Simulation summary

α-GeSe [Pnma], sheet, 2 layers
functional: DFT-LDA
VBM depth below vacuum: 4.76 eV
measured: GeSe (orthorhombic layered, Pnma): ionisation energy 5.48 eV (XPS)

zinc-blende mercury(II) selenide, (110) slab, 4.3 Å thick film
functional: r2SCAN meta-GGA
VBM depth below vacuum: 5.55 eV
measured: HgSe (F-43m): ionisation energy 5.8 eV (photoelectric threshold)

rock-salt magnesium monoxide, (001) slab, 4.3 Å thick film
functional: PBE+D4
VBM depth below vacuum: 5.23 eV
measured: MgO (Fm-3m): ionisation energy 6.7 eV (MIES)

rhombohedral Zn4MgS5 [No. 160], (11-20) slab, 5.8 Å thick film
functional: GGA-PBE
VBM depth below vacuum: 6.12 eV

RbAlO2 [Pna21], (010) surface, 11.9 Å film
functional: GGA-PBEsol
VBM depth below vacuum: 4.58 eV

K3P [P63/mmc], (10-11) surface, 8.9 Å film
functional: GGA-PBEsol
VBM depth below vacuum: 2.14 eV

WMoS3Se [Cm], sheet, 2 layers
functional: r2SCAN+D3(BJ)
remark: doubtful
VBM depth below vacuum: 5.82 eV

rhombohedral Al2O3 (aluminum(III) oxide) [No. 160], (11-20) slab, 10.6 Å thick film
functional: r2SCAN meta-GGA
VBM depth below vacuum: 6.96 eV

BiSbSTe2 [R3m], sheet, 1 layer
functional: PBEsol+D3
remark: doubtful
VBM depth below vacuum: 5.15 eV

rhombohedral RbAsF6 (rubidium hexafluoroarsenate(V)) [No. 148], (11-20) slab, 3.8 Å thick film
functional: LAK
VBM depth below vacuum: 9.76 eV

chalcopyrite ZnSiP2 [I-42d], (110) surface, 3.8 Å film
functional: GGA-PBE
VBM depth below vacuum: 5.83 eV

SnGeS2 [P21/m], sheet, 1 layer
functional: HSE06@PBE
VBM depth below vacuum: 5.07 eV

BO2N [Pmm2], sheet, 1 layer
functional: DFT-LDA
remark: doubtful
VBM depth below vacuum: 7.77 eV

orthorhombic Mg2SnO4 (magnesium orthostannate) [No. 55], (010) slab, 14.7 Å thick film
functional: GGA-PBE
VBM depth below vacuum: 6.83 eV

thortveitite-type magnesium diarsenate, (110) slab, 5.2 Å thick film
functional: r2SCAN meta-GGA
VBM depth below vacuum: 8.05 eV

SnGeS2Se2 [Pm], sheet, 1 layer
functional: r2SCAN+rVV10
remark: doubtful
VBM depth below vacuum: 6.09 eV

AlGa2As3 [Cmc21], (010) surface, 3.5 Å film
functional: r2SCAN meta-GGA
VBM depth below vacuum: 5.66 eV

CdO [F-43m], (110) surface, 9.0 Å film
functional: PBE+D3
VBM depth below vacuum: 5.61 eV

zinc-blende SiGe [F-43m], (110) surface, 11.9 Å film, hydrogen-capped
functional: GGA-PBE
VBM depth below vacuum: 4.51 eV

HgS [P63mc], (10-10) surface, 7.4 Å film
functional: HSE06 hybrid DFT
VBM depth below vacuum: 6.13 eV
measured: HgS (phase not stated): ionisation energy 5.9 eV (photoelectric threshold)

hexagonal CuCaP [No. 194], (11-20) slab, 8.1 Å thick film
functional: GGA-PBE
VBM depth below vacuum: 3.68 eV

monoclinic ZnCd2MgS4 [No. 8], (010) slab, 4.0 Å thick film
functional: GGA-PBEsol
VBM depth below vacuum: 6.34 eV

In2Al3As5 [Imm2], (100) surface, 4.1 Å film
functional: PBE0@PBE
VBM depth below vacuum: 6.19 eV

rhombohedral RbCsI2 [No. 166], (11-20) slab, 13.5 Å thick film
functional: GGA-PBE
VBM depth below vacuum: 5.15 eV